Crystal; Symmetry; Theory; Remark; Highest zone-center phonon frequency [cm-1]; expt.
bismuthinite (bismuth trisulfide); -; rev-vdW-DF2; without LO-TO splitting; 286; -
rock-salt magnesium sulphide; Fm3̄m; RPBE; without LO-TO splitting; 210; highest zone-centre phonon 240 cm⁻¹ (infrared spectroscopy)
chalcopyrite ZnGeP2; I-42d; vdW-DF-cx; without LO-TO splitting; 386; highest zone-centre phonon 399 cm⁻¹ (optical phonon spectroscopy)
zinc-blende manganese monosulfide; -; PBE+D3; "D3 may have made this false; without LO-TO splitting"; 310; MnS (rock salt, Fm-3m): highest zone-centre phonon 185 cm⁻¹ (infrared reflectance)
wolframite-type magnesium tungsten oxide; -; PBE+U; without LO-TO splitting; 882; highest zone-centre phonon 916.8 cm⁻¹ (wolframite, single crystal, Raman scattering)
perovskite TiYO₃; -; revPBE; without LO-TO splitting; 492; highest zone-centre phonon 650 cm⁻¹ (single crystal, 80 K, polarized Raman scattering)
anosovite-type tantalum(V) nitride; -; vdW-DF-cx; without LO-TO splitting; 885; Ta3N5 (orthorhombic Ta3N5, Cmcm): highest zone-centre phonon 910 cm⁻¹ (film, 300 K, Raman spectroscopy)
B1 strontium sulphide; -; LAK; without LO-TO splitting; 190; zone-centre TO phonon 185 cm⁻¹
sellaite (magnesium fluoride); -; r²SCAN-L; without LO-TO splitting; 518; highest zone-centre phonon 511.2 cm⁻¹ (rutile, single crystal, 300 K, Raman spectroscopy)
mercuric telluride (HgTe); F4̄3m; DFT-LDA; without LO-TO splitting; 116; HgTe (zinc blende, F-43m): highest zone-centre phonon 116 cm⁻¹ (film, 1.5 K, resonant Raman scattering)
sodium iridate (Na₂IrO₃); C2/m; HSE06+D3; without LO-TO splitting; 605; -
layered lithium cobaltate; R3̄m; optB86b-vdW; without LO-TO splitting; 580; highest zone-centre phonon 595 cm⁻¹ (rhombohedral layered, Raman spectroscopy)